Computed values

Calculations on trigonal AsSeCl in P3m1 (ε$_{biax}$ = +3% in the (0001) plane) with r2SCAN+D4 yield a calculated bandgap energy of 1.16 eV.
Calculations on hexagonal LaZnSi in P-6m2 (ε$_{biax}$ = +1% in the (0001) plane) with DFT (PBEsol) yield a calculated bandgap energy of 0.00 eV.
With hybrid DFT (HSE06), we obtain for orthorhombic YRuIr in Imma (ε$_{biax}$ = -1.5% in the (001) plane) a calculated bandgap energy of 0.00 eV.
Calculations on cubic Ge$_{3}$P$_{4}$ in Fd-3m with hybrid DFT (HSE06) yield a calculated bandgap energy of 0.00 eV.
Calculations on cubic LiZrIrNi in F-43m with r2SCAN-L yield a calculated bandgap energy of 0.00 eV.
With r2SCAN+SOC, we obtain for trigonal Cd$_{4}$Bi in P-3m1 (with the lattice vectors of In$_{4}$Bi) a calculated bandgap energy of 0.00 eV.
With DFT (r2SCAN), we obtain for RaAgSF in P4/nmm a calculated bandgap energy of 1.69 eV.
With DFT (r2SCAN), we obtain for LuMoO4Cl in P-1 (+1% biaxial strain in the (001) plane) a calculated bandgap energy of 3.13 eV.
With DD-PBE0, we obtain for rhombohedral Ra$_{4}$SbP$_{3}$H$_{4}$ in R3m a calculated bandgap energy of 1.64 eV.
Calculations on trigonal MgGeN$_{2}$ in P3m1 (uniaxial [0001] strain of -3%, laterally clamped) with PBE0 yield a calculated bandgap energy of 2.28 eV. In the lab, MgGeN2 (Pna21) shows a band gap of 4.28 eV (film, optical transmittance).
Calculations on LiSrCuF6 in P312 (+0.75% uniaxial strain along [1-100]) with WC yield a calculated bandgap energy of 1.15 eV.
Calculations on trigonal ZrPt$_{2}$SSe$_{5}$ in P3m1 (uniaxially strained by +2.25% along [0001]) with DFT (r2SCAN) (remark: doubtful: the gap is so narrow that the bands may be crossed or inverted) yield a calculated bandgap energy of 0.03 eV.
Calculations on monoclinic NaAuPbTe$_{2}$ in P2/c with DD-PBE0 yield a calculated bandgap energy of 1.47 eV.
Calculations on tetragonal ScTiCu$_{4}$SiAl in P4/mmm with HISS yield a calculated bandgap energy of 0.00 eV.
With rSCAN, we obtain for cubic NaMgAs in F-43m a calculated bandgap energy of 1.48 eV.
Calculations on triclinic CsRbHOCl in P1 ((001) plane strained biaxially by +1.5%, remaining dimensions unchanged) with DFT (PBEsol) yield a calculated bandgap energy of 3.14 eV.
With hybrid DFT (HSE06), we obtain for orthorhombic KCuO in Cmcm a calculated bandgap energy of 2.56 eV.
Calculations on cubic ScRh$_{3}$C in Pm-3m with hybrid DFT (HSE06) yield a calculated bandgap energy of 0.00 eV.
Calculations on trigonal TiSnPtSe$_{6}$ in P3m1 with SCAN+rVV10 (remark: doubtful: so small a gap may close between the k-points) yield a calculated bandgap energy of 0.04 eV.
Calculations on BaAuAl2Ge in I4mm with DFT (PBEsol) yield a calculated bandgap energy of 0.00 eV.
With PBEsol+DMFT, we obtain for LiNbO3-type MgTiO$_{3}$ (ε$_{biax}$ = -1% in the (10-10) plane) a calculated bandgap energy of 4.78 eV. Experiment gives unstrained MgTiO3 (R-3) a band gap of 3.7 eV (298 K).
With DFT (PBEsol), we obtain for cubic BeCd$_{3}$S$_{4}$ in P-43m (ε$_{biax}$ = +1% in the (001) plane) a calculated bandgap energy of 1.64 eV.
With LAK, we obtain for ZrCr2Mn in F-43m a calculated bandgap energy of 0.00 eV.
With B3PW91, we obtain for MgGeP2O8 in C2/m a calculated bandgap energy of 5.74 eV.
With HSE03+SOC, we obtain for monoclinic ordered TiGe$_{0.5}$Si$_{1.5}$ in C2 a calculated bandgap energy of 0.00 eV.
Calculations on tetragonal Mg$_{3}$BN$_{3}$ in P4/mmm (uniaxially strained by +1.2% along [001]) with MS0 yield a calculated bandgap energy of 0.81 eV.
With hybrid DFT (HSE06), we obtain for As4 Hg1 Sc4 Se1 in R3m, no. 160 (+3% uniaxial strain along [11-20]) a calculated bandgap energy of 2.08 eV.
Calculations on orthorhombic Cs$_{2}$SnBrCl$_{3}$I$_{2}$ in Fmm2 (ε$_{biax}$ = +3% in the (100) plane) with hybrid DFT (HSE06) yield a calculated bandgap energy of 1.88 eV.
Calculations on tetragonal Cd$_{4}$SSe$_{2}$Te in P-4m2 with hybrid DFT (HSE06) yield a calculated bandgap energy of 1.34 eV.
With hybrid DFT (HSE06), we obtain for rhombohedral Ba$_{4}$MgS$_{5}$ in R-3m (with the lattice vectors of Ba$_{4}$MgSe$_{5}$) a calculated bandgap energy of 3.15 eV.
Calculations on W3MoN4 in P-6m2 with hybrid DFT (HSE06) yield a calculated bandgap energy of 0.00 eV.
With optB86b-vdW, we obtain for tetragonal BaAgGaSn$_{2}$ in I4mm a calculated bandgap energy of 0.00 eV.